{"compound": "Sr2TlAsI2", "space_group": "P-6m2", "method": "DFT (PBE)", "isotropic shear modulus μ (Hill approximation) [GPa]": 11.83, "Hill-averaged Young's modulus [GPa]": 30.23, "elastic tensor component C11 [GPa]": 37.57, "elastic tensor component C12 [GPa]": 17.09, "elastic tensor component C13 [GPa]": 12.44}
{"compound": "ordered Ga0.875Al0.125As0.75Sb0.25", "space_group": "Pm", "method": "GFN1-xTB (tight binding)", "isotropic shear modulus μ (Hill approximation) [GPa]": 26.83, "Hill-averaged Young's modulus [GPa]": 69.63}
{"compound": "ScVSi2S2", "space_group": "P4mm", "method": "SevenNet-l3i5 (machine-learned potential)", "isotropic shear modulus μ (Hill approximation) [GPa]": 42.65, "Hill-averaged Young's modulus [GPa]": 111.1, "elastic tensor component C11 [GPa]": 169.1, "elastic tensor component C12 [GPa]": 62.10, "elastic tensor component C13 [GPa]": 71.24, "elastic tensor component C33 [GPa]": 111.2}
{"compound": "lonsdaleite Ge", "observed": "Ge (Fd-3m): Young's modulus 132 GPa; Ge (diamond cubic, Fd-3m): shear modulus 52 GPa (300 K, square root of c44(c11-c12)/2 from single-crystal constants)", "method": "DFT (PBEsol)", "remark": "doubtful", "isotropic shear modulus μ (Hill approximation) [GPa]": 48.26, "Hill-averaged Young's modulus [GPa]": 116.7, "elastic tensor component C11 [GPa]": 141.3, "elastic tensor component C12 [GPa]": 38.46, "elastic tensor component C13 [GPa]": 22.10, "elastic tensor component C33 [GPa]": 152.4}
{"compound": "Hf4SnO10", "space_group": "C2/m", "method": "MACE-MPA-0 (machine-learned potential)", "isotropic shear modulus μ (Hill approximation) [GPa]": 107.6, "Hill-averaged Young's modulus [GPa]": 281.9, "Poisson's ratio (Hill)": 0.310, "isotropic aggregate VP [km/s]": 6.239, "vt (polycrystal) [km/s]": 3.274, "Debye temperature from elastic wave velocities [K]": 490.9}
{"compound": "MnFe5Se6", "space_group": "P-3m1", "method": "MACE-MPA-0 (machine-learned potential)", "isotropic shear modulus μ (Hill approximation) [GPa]": 35.45, "Hill-averaged Young's modulus [GPa]": 88.82, "elastic tensor component C11 [GPa]": 109.4, "elastic tensor component C12 [GPa]": 40.78, "elastic tensor component C13 [GPa]": 38.31, "elastic tensor component C33 [GPa]": 88.21}
{"compound": "ordered PbZr0.5Hf0.5O3", "space_group": "R3m", "method": "SevenNet-l3i5 (machine-learned potential)", "isotropic shear modulus μ (Hill approximation) [GPa]": 52.55, "Hill-averaged Young's modulus [GPa]": 137.4, "structural energy difference relative to the Cm form [meV/atom]": -1.28, "Poisson's ratio (Hill)": 0.307, "isotropic aggregate VP [km/s]": 4.673, "vt (polycrystal) [km/s]": 2.464}
{"compound": "HfS2", "space_group": "Pa-3", "method": "PBE+D3(BJ)", "isotropic shear modulus μ (Hill approximation) [GPa]": 40.56, "Hill-averaged Young's modulus [GPa]": 108.8, "energy relative to the 1T phase [meV/atom]": 242.6, "Poisson's ratio (Hill)": 0.341, "isotropic aggregate VP [km/s]": 5.031}
{"compound": "GeSSe", "space_group": "P3m1", "method": "PBE+D3(BJ)", "isotropic shear modulus μ (Hill approximation) [GPa]": 22.45, "Hill-averaged Young's modulus [GPa]": 56.54, "elastic tensor component C11 [GPa]": 128.9, "elastic tensor component C12 [GPa]": 42.44, "elastic tensor component C13 [GPa]": 16.12, "elastic tensor component C33 [GPa]": 32.63}
{"compound": "ordered Ge0.1Si0.9", "space_group": "R3m", "method": "SevenNet-0 (machine-learned potential)", "isotropic shear modulus μ (Hill approximation) [GPa]": 45.74, "Hill-averaged Young's modulus [GPa]": 117.5, "elastic tensor component C11 [GPa]": 156.5, "elastic tensor component C12 [GPa]": 61.39, "elastic tensor component C13 [GPa]": 56.33, "elastic tensor component C33 [GPa]": 156.7}
{"compound": "ScNbC2", "space_group": "R-3m", "method": "PET-OMat-S (machine-learned potential)", "isotropic shear modulus μ (Hill approximation) [GPa]": 161.0, "Hill-averaged Young's modulus [GPa]": 388.4, "elastic tensor component C11 [GPa]": 440.8, "elastic tensor component C12 [GPa]": 108.0, "elastic tensor component C13 [GPa]": 120.7, "elastic tensor component C33 [GPa]": 404.4}
{"compound": "cubic perovskite CsHgF3", "method": "DFT (PBEsol)", "isotropic shear modulus μ (Hill approximation) [GPa]": 17.66, "Hill-averaged Young's modulus [GPa]": 48.02, "elastic tensor component C11 [GPa]": 93.94, "elastic tensor component C12 [GPa]": 38.49, "elastic tensor component C44 [GPa]": 12.95}
{"compound": "chalcopyrite MgSnAs2", "method": "vdW-DF", "isotropic shear modulus μ (Hill approximation) [GPa]": 20.92, "Hill-averaged Young's modulus [GPa]": 53.31, "elastic tensor component C11 [GPa]": 58.20, "elastic tensor component C12 [GPa]": 29.80, "elastic tensor component C13 [GPa]": 30.36}
{"compound": "zinc-blende AlP", "observed": "Vickers hardness 9.4 GPa (zincblende)", "method": "PET-OMAD-S (machine-learned potential)", "isotropic shear modulus μ (Hill approximation) [GPa]": 42.90, "Hill-averaged Young's modulus [GPa]": 109.7, "relative energy vs. the wurtzite polymorph [meV/atom]": -4.23, "Poisson's ratio (Hill)": 0.279, "Vickers hardness (empirical model) [GPa]": 6.477, "isotropic aggregate VP [km/s]": 7.716}
{"compound": "LuY2N3", "space_group": "P-3m1", "method": "MACE-MPA-0 (machine-learned potential)", "isotropic shear modulus μ (Hill approximation) [GPa]": 123.8, "Hill-averaged Young's modulus [GPa]": 295.1, "elastic tensor component C11 [GPa]": 324.3, "elastic tensor component C12 [GPa]": 76.53, "elastic tensor component C13 [GPa]": 73.96, "elastic tensor component C33 [GPa]": 338.1}
{"compound": "CoCu", "space_group": "P-6m2", "method": "PET-OMat-S (machine-learned potential)", "isotropic shear modulus μ (Hill approximation) [GPa]": 65.13, "Hill-averaged Young's modulus [GPa]": 173.4, "elastic tensor component C11 [GPa]": 289.4, "elastic tensor component C12 [GPa]": 158.7, "elastic tensor component C13 [GPa]": 88.16, "elastic tensor component C33 [GPa]": 294.5}
{"compound": "ordered InP0.25Sb0.75", "space_group": "Pmm2", "method": "MACE-MPA-0 (machine-learned potential)", "isotropic shear modulus μ (Hill approximation) [GPa]": 18.01, "Hill-averaged Young's modulus [GPa]": 47.57}
{"compound": "ordered Mg0.25Hg0.75S0.5Se0.5", "space_group": "P3m1", "method": "PET-OMAD-S (machine-learned potential)", "isotropic shear modulus μ (Hill approximation) [GPa]": 11.99, "Hill-averaged Young's modulus [GPa]": 33.41, "elastic tensor component C11 [GPa]": 70.15, "elastic tensor component C12 [GPa]": 47.48, "elastic tensor component C13 [GPa]": 37.98, "elastic tensor component C33 [GPa]": 79.22}
{"compound": "ZnSiN2", "space_group": "P-6m2", "method": "DFT (PBE)", "isotropic shear modulus μ (Hill approximation) [GPa]": 54.74, "Hill-averaged Young's modulus [GPa]": 149.0, "elastic tensor component C11 [GPa]": 239.4, "elastic tensor component C12 [GPa]": 187.7, "elastic tensor component C13 [GPa]": 136.2, "elastic tensor component C33 [GPa]": 224.3}
{"compound": "ordered Ta0.5Nb0.5O2", "space_group": "Pmmm", "method": "SevenNet-0 (machine-learned potential)", "isotropic shear modulus μ (Hill approximation) [GPa]": 69.46, "Hill-averaged Young's modulus [GPa]": 188.5, "Poisson's ratio (Hill)": 0.357, "isotropic aggregate VP [km/s]": 6.357, "vt (polycrystal) [km/s]": 3.001, "Debye temperature from elastic wave velocities [K]": 437.6}
{"compound": "Ag2TaNbO6", "space_group": "R3", "method": "MACE-MPA-0 (machine-learned potential)", "isotropic shear modulus μ (Hill approximation) [GPa]": 39.15, "Hill-averaged Young's modulus [GPa]": 106.2, "elastic tensor component C11 [GPa]": 202.0, "elastic tensor component C12 [GPa]": 103.2, "elastic tensor component C13 [GPa]": 82.69, "elastic tensor component C33 [GPa]": 176.9}
{"compound": "ordered TiPtS3.5Se0.5", "space_group": "Cm", "method": "PET-OMat-S (machine-learned potential)", "isotropic shear modulus μ (Hill approximation) [GPa]": 26.35, "Hill-averaged Young's modulus [GPa]": 66.81}
{"compound": "rock-salt PbTe", "observed": "shear modulus 22 GPa (cubic, polycrystal, 293 K), Young's modulus 58 GPa, C11 107.2 GPa (altaite, 298 K), C12 7 GPa (single crystal, 300 K), C44 13.43 GPa (rock salt, 300 K)", "method": "rev-vdW-DF2", "isotropic shear modulus μ (Hill approximation) [GPa]": 25.35, "Hill-averaged Young's modulus [GPa]": 63.18, "elastic tensor component C11 [GPa]": 116.9, "elastic tensor component C12 [GPa]": 3.76, "elastic tensor component C44 [GPa]": 13.81}
{"compound": "HgZn3S2Se2", "space_group": "Pmm2", "method": "PET-MAD-S 1.6+D3(BJ) (machine-learned potential)", "isotropic shear modulus μ (Hill approximation) [GPa]": 23.06, "Hill-averaged Young's modulus [GPa]": 61.95, "Poisson's ratio (Hill)": 0.343, "isotropic aggregate VP [km/s]": 4.094, "vt (polycrystal) [km/s]": 2.001, "Debye temperature from elastic wave velocities [K]": 237.7}